Simulation summary

* Ba2Au [Fm-3m]: DFT-HSE06 (remark: without LO-TO splitting) highest phonon wavenumber at q = 0 (without LO–TO splitting) 78 cm-1
* TaNi5 [Cmmm], -1.5% biaxial strain in the (001) plane: AM05 DOS within ~0.2 eV of EF 0.789 states/eV per atom
* Ga4InAs5 [I-4m2]: DFT (LDA) frequency of the lowest Γ-point optical mode (negative values denote imaginary frequencies) 48.40 cm-1
* In2AlN3 [P3m1], -1% biaxial strain in the (0001) plane: DFT-HSE06 computed bandgap energy 1.36 eV
* MoTlOCl4 [C2]: r2SCAN+rVV10 orientationally averaged effective hole mass (harmonic average) 1.087 m0, largest local magnetic moment (spin contribution) 0.466 Bohr magnetons
* CuSc3P2Te2 [P-4m2]: DFT-PBEsol (remark: doubtful: the gap is so narrow that the bands may be inverted) orientationally averaged effective hole mass (harmonic average) 1.232 m0
* HgZn3STe3 [R3m]: DFT-r2SCAN volume per atom 27.8 Å³ per atom
* HfPt2SSe5 [P3m1]: HSE06+D3(BJ) computed minimum direct band gap 1.399 eV
* W2GaC [P6_3/mmc], at 4.5 GPa: MACE-MPA-0 (machine-learned potential) volume per atom 12.8 Å³ per atom
* HfZrO4 [Pc]: DFT-r2SCAN minimum first-shell distance around Zr 2.034 Å, longest Zr bond length in the first coordination shell 2.264 Å
* bcc SF6: MACE-MPA-0+D3(BJ) (machine-learned potential) frequency of the lowest Γ-point optical mode (negative values denote imaginary frequencies) 16.07 cm-1
* D019 YAl3: HISS computed bandgap energy 0.00 eV
* brownmillerite Sr2In2O5, -1.2% biaxial strain in the (100) plane: MACE-MPA-0 (machine-learned potential) volume per atom 16.0 Å³ per atom; vs expt.: unstrained Sr2In2O5 (Ima2): volume 15.46 Å³/atom (diffraction)
* MgCoGe [P4/nmm], +0.75% biaxial strain in the (001) plane: DFT-r2SCAN (remark: without LO-TO splitting) highest phonon wavenumber at q = 0 (without LO–TO splitting) 293 cm-1
* Ti2IrSi2 [Immm]: DFT (LDA) DOS within ~0.2 eV of EF 0.774 states/eV per atom
* MnS [Cmc2_1]: B3PW91 net magnetic moment μ 0.00 μB per atom
* IrO2 [P4_2/mnm], +1% uniaxial strain along [100]: r2SCAN+SOC DOS within ~0.2 eV of EF 0.454 states/eV per atom, E_strained − E_unstrained 0.343 meV/atom, σ_uniaxial (tensile > 0) 1.039 GPa
* fluorite CeO2, +1.5% uniaxial strain along [001]: HSE06+BSE (remark: doubtful) lowest direct exciton binding energy 0.434 eV, energy of the first bright exciton 3.180 eV, index of refraction at 589 nm (excitons included) 2.755; vs expt.: unstrained CeO2 (Fm-3m): refractive index 2.42 (at 589 nm)
* MgB2GeN4 [I-42m], -2.4% uniaxial strain along [100]: HISS computed bandgap energy 5.00 eV
* AgBS2 [I-42d], -1% biaxial strain in the (001) plane: PET-OMat-S+D3(BJ) (machine-learned potential) E_strained − E_unstrained 1.147 meV/atom, mean biaxial stress (tension positive) -1.183 GPa
* InAl4P4N [R3m]: DFT-PBEsol frequency of the lowest Γ-point optical mode (negative values denote imaginary frequencies) 48.56 cm-1
* Rb2KTeH [P4/mmm]: DFT-r2SCAN ΔEf -0.85 eV atom⁻¹
* BaSrCaFeSe6 [F-43m]: DFT-r2SCAN DOS within ~0.2 eV of EF 0.518 states/eV per atom, electron spin polarization in an energy window around EF 8.76 %, largest local magnetic moment (spin contribution) 3.079 Bohr magnetons
* Zn2HfO4 [C2/m], +1% biaxial strain in the (010) plane, other dimensions held: r2SCAN+D3(BJ)-ATM E_strained − E_unstrained 2.173 meV/atom, mean biaxial stress (tension positive) 2.779 GPa